Simulation summary

With r2SCAN, we obtain for Co2Ni3In (space group Cm) a volume of 12.7 Å3/atom. With r2SCAN, we obtain for BaIr2O5 (space group P-1) a volume of 15.3 Å3/atom. Calculations on Li5NiN2 (space group P-3m1) with PBEsol yield a volume of 10.7 Å3/atom. Calculations on BiCrO4 (space group I41md) with r²SCAN+U yield a volume of 11.8 Å3/atom. With HSE06+D3, we obtain for C26H26O2N10S14 (space group P-1) a volume of 12.7 Å3/atom. With r²SCAN+U, we obtain for Ba2BiCoO5 (space group P2_1/c) a volume of 16.6 Å3/atom. When La (P63/mmc) is measured, the volume is 37.42 Å³/atom (diffraction). With r2SCAN, we obtain for alpha-lanthanum a volume of 37.3 Å3/atom. Experiment gives In2S3 (R-3c) a volume of 21.83 Å³/atom (diffraction). With r²SCAN+rVV10, we obtain for In2S3 (space group P3m1) (no spin) a volume of 24.0 Å3/atom. With r²SCAN+U, we obtain for Ge3MoO6 (space group Pmn2_1) a volume of 10.9 Å3/atom. Calculations on Ni2InGaO5 (space group P-1) with r²SCAN+U yield a volume of 10.9 Å3/atom. Calculations on Fe3Sn7 (space group Im-3m) with r2SCAN yield a volume of 21.0 Å3/atom. Calculations on FeCrTe5 (space group Pnnm) with r²SCAN+rVV10 yield a volume of 24.7 Å3/atom. With r2SCAN, we obtain for Lu3Co4Tl3 (space group Cmmm) a volume of 19.5 Å3/atom. With r²SCAN+rVV10, we obtain for Y2BiO5 (space group P-1) a volume of 14.3 Å3/atom. With r2SCAN, we obtain for Pd2Cu (space group Pnma) a volume of 13.9 Å3/atom. With r2SCAN, we obtain for Cu5NiAl6Se12 (space group Pmm2) a volume of 21.5 Å3/atom.